With optB88-vdW, we obtain for Sn4SiGe3 (space group Cm) (-3% biaxial strain in the (001) plane) an electronic DOS in a window of about ±0.2 eV centered on the Fermi energy of 0.108 states/eV per atom, a strain energy of 15.83 meV atom⁻¹ and a mean in-plane stress (negative in compression) of -2.890 GPa.
With DFT (PBE), we obtain for PtNiGe2 (space group Pmn2_1) (-3% uniaxial strain along [010]) an electronic DOS in a window of about ±0.2 eV centered on the Fermi energy of 0.364 states/eV per atom.
With DFT (PBEsol), we obtain for FeCo (space group P-6m2) an electronic DOS in a window of about ±0.2 eV centered on the Fermi energy of 1.738 states/eV per atom and a mean carrier speed at the Fermi energy of 2.543 10⁵ m/s.
Calculations on LaRe2SiC (space group Cmcm) with DFT (PBE) yield an electronic DOS in a window of about ±0.2 eV centered on the Fermi energy of 0.498 states/eV per atom.
Calculations on CrAlB3 (space group Cm) (-2% biaxial strain in the (001) plane) with SCAN (remark: doubtful) yield an electronic DOS in a window of about ±0.2 eV centered on the Fermi energy of 0.146 states/eV per atom.
Calculations on MoNiSi (space group F-43m) (on the lattice of TaNiSi) with DFT (PBEsol) yield an electronic DOS in a window of about ±0.2 eV centered on the Fermi energy of 0.962 states/eV per atom, a mean carrier speed at the Fermi energy of 1.883 10⁵ m/s, a spin polarization around the Fermi energy of 24.54 % and a max. atomic spin moment ms of 0.917 Bohr magnetons.
With DFT (PBE), we obtain for CoCuAl2 (space group Cmme) (+3% biaxial strain in the (001) plane) an electronic DOS in a window of about ±0.2 eV centered on the Fermi energy of 0.139 states/eV per atom.
Calculations on In3Sn (space group Cm) with DFT (PBE) yield an electronic DOS in a window of about ±0.2 eV centered on the Fermi energy of 0.345 states/eV per atom.
With DFT (PBE), we obtain for BFO (BiFeO3) (space group R3c) (remark: not the ground state) an electronic DOS in a window of about ±0.2 eV centered on the Fermi energy of 0.598 states/eV per atom, a spin polarization around the Fermi energy of -64.37 % and a max. atomic spin moment ms of 2.816 Bohr magnetons. As measured, it has an ordered moment of 3.9 μB (for Fe, give or take 0.2, including the spin that spreads onto neighbouring oxygen, at 5 K, by inelastic neutron scattering, on a single crystal).
Calculations on L12 Pd3Pt (space group Pm-3m) with WC yield an electronic DOS in a window of about ±0.2 eV centered on the Fermi energy of 1.983 states/eV per atom and a mean carrier speed at the Fermi energy of 2.672 10⁵ m/s.
Calculations on Ta4NbC5 (space group I4/mmm) (+1.2% shear strain between [001] and [110]) with DFT (PBE) yield an electronic DOS in a window of about ±0.2 eV centered on the Fermi energy of 0.325 states/eV per atom, a strain energy of 0.926 meV atom⁻¹ and a shear stress of 2.152 GPa.
With AM05, we obtain for a sheet of NbWS4 an electronic DOS in a window of about ±0.2 eV centered on the Fermi energy of 0.456 states/eV per atom.
With DFT (r2SCAN), we obtain for indium(I) sulfide (In2S) (space group Pn-3m) (remark: doubtful) an electronic DOS in a window of about ±0.2 eV centered on the Fermi energy of 0.713 states/eV per atom.
Calculations on copper dialuminide (CuAl2) (space group I4/mmm) (-1.2% biaxial strain in the (001) plane) with rev-vdW-DF2 yield an electronic DOS in a window of about ±0.2 eV centered on the Fermi energy of 0.342 states/eV per atom and a mean carrier speed at the Fermi energy of 11.49 10⁵ m/s.
Calculations on tetratantalum hafnium pentacarbide (HfTa4C5) (space group C2/m) with MS2 yield an electronic DOS in a window of about ±0.2 eV centered on the Fermi energy of 0.259 states/eV per atom.
Calculations on ZrReS4 (space group P-6m2) (-1% biaxial strain in the (0001) plane) with LDA+SOC yield an electronic DOS in a window of about ±0.2 eV centered on the Fermi energy of 0.623 states/eV per atom.
Calculations on BaPdO2 (space group P4/mmm) with DFT (LDA) (remark: doubtful) yield an electronic DOS in a window of about ±0.2 eV centered on the Fermi energy of 0.467 states/eV per atom.
Calculations on NiCu (space group R-3m) (on the lattice of TiCu) with DFT (PBEsol) (remark: doubtful: the average over energy may be far from the value at the Fermi level itself, and can even change the other way) yield an electronic DOS in a window of about ±0.2 eV centered on the Fermi energy of 1.352 states/eV per atom.
With DFT (PBEsol), we obtain for L12 PtCu3 (on the lattice of PtNi3) an electronic DOS in a window of about ±0.2 eV centered on the Fermi energy of 0.448 states/eV per atom.
With DFT (LDA), we obtain for AgSn (space group P3m1) (remark: doubtful) an electronic DOS in a window of about ±0.2 eV centered on the Fermi energy of 0.412 states/eV per atom and a mean carrier speed at the Fermi energy of 9.186 10⁵ m/s.
With DFT (PBEsol), we obtain for HfZrCN (space group P4/mmm) (at 1.5 GPa) an electronic DOS in a window of about ±0.2 eV centered on the Fermi energy of 0.233 states/eV per atom and a mean carrier speed at the Fermi energy of 8.542 10⁵ m/s.
With DFT (PBE), we obtain for MgPt (space group P2_13) an electronic DOS in a window of about ±0.2 eV centered on the Fermi energy of 0.400 states/eV per atom.
With DFT (PBEsol), we obtain for Hf2TiCrN4 (space group P2/m) (-1.5% biaxial strain in the (100) plane) an electronic DOS in a window of about ±0.2 eV centered on the Fermi energy of 0.405 states/eV per atom, a spin polarization around the Fermi energy of -16.82 % and a max. atomic spin moment ms of 1.446 Bohr magnetons.
With DFT (PBEsol), we obtain for Li2CuBi (space group Fm-3m) (at 16 GPa) an electronic DOS in a window of about ±0.2 eV centered on the Fermi energy of 0.275 states/eV per atom and a mean carrier speed at the Fermi energy of 8.421 10⁵ m/s.